Ca2Pt7 (space group R-3m) / r²SCAN / reflectivity for light of wavelength 450 nm 59 % / reflectivity for light of wavelength 550 nm 62 % / reflectivity for light of wavelength 633 nm 66 % / reflectivity for light of wavelength 650 nm 66 %
ZrV2P (space group Cmcm) / r²SCAN / unscreened plasma energy of the conduction electrons 3.34 eV / minimum principal-axis bare plasma energy ħω_p,min 2.83 eV / energy of the lowest-lying plasmon 19.83 eV / fraction of incident sunlight absorbed by an opaque specimen 44 % / daylight transmittance of a 10 nm film 20 % / width of the photon-energy range with hyperbolic dispersion 0.00 eV
Y6Au5Ga (space group Immm) / r²SCAN / unscreened plasma energy of the conduction electrons 4.08 eV / minimum principal-axis bare plasma energy ħω_p,min 3.98 eV / energy of the lowest-lying plasmon 12.23 eV / negative of the ratio of the real to the imaginary part of the permittivity at 633 nm 0.21 / fraction of incident sunlight absorbed by an opaque specimen 41 % / daylight transmittance of a 10 nm film 41 %
Sc3RuPd2Ge3 (space group Amm2, orthorhombic) / r²SCAN / volume per atom 16.8 A^3/atom
half-Heusler TiIrSb (space group F-43m) / HSE06 / computed VBM–CBM gap 1.69 eV [measured: optical gap = 2.4 eV (diffuse reflectance)]
Cu2HgSiSe3S (space group Cm) / r²SCAN / hole mass 9° off the bc-plane normal 0.43 m0 / hole mass along the b-axis 0.84 m0 / mh* (9° from c) 1.9 m0
Sc8ZnC4 (space group C2/m) / r²SCAN / volume per atom 17.1 A^3/atom
TlMnTiCl6 (space group Cc, monoclinic) / r2SCAN+U+rVV10 / density of states effective mass for electrons 4.3 m0 / effective density of states for electrons at room temperature 2.3e+20 cm⁻³ / ΔE to next CB (same spin) 0.00 eV / separation between Ec↑ and Ec↓ 0.63 eV / mh* 10 m0 / hole density-of-states effective mass 7.7 m0
Ce2HfNbN5 (space group Cmc21, orthorhombic) / r²SCAN / net magnetization 0.00 μB per atom
Sc4MgZn3 (space group P4/mmm, tetragonal) / r²SCAN / bulk modulus B0 70 GPa
HfZn2Ga5 (space group C2/m, monoclinic) / r²SCAN / lightness in the CIE L*a*b* color space 85 / CIE 1976 a* coordinate 0.00 / b* -2 / chroma C* 2
LaPd2H3 (space group Cc) / r²SCAN / La 5d electron count per atom (filled states) 1.8 / centre of gravity of the occupied La 5d states with respect to the top of the valence band -2.66 eV / La 4f electron count per atom (filled states) 0.2 / centre of gravity of the occupied La 4f states with respect to the top of the valence band -2.03 eV / Pd 4d electron count per atom (filled states) 9.3 / centre of gravity of the occupied Pd 4d states with respect to the top of the valence band -2.85 eV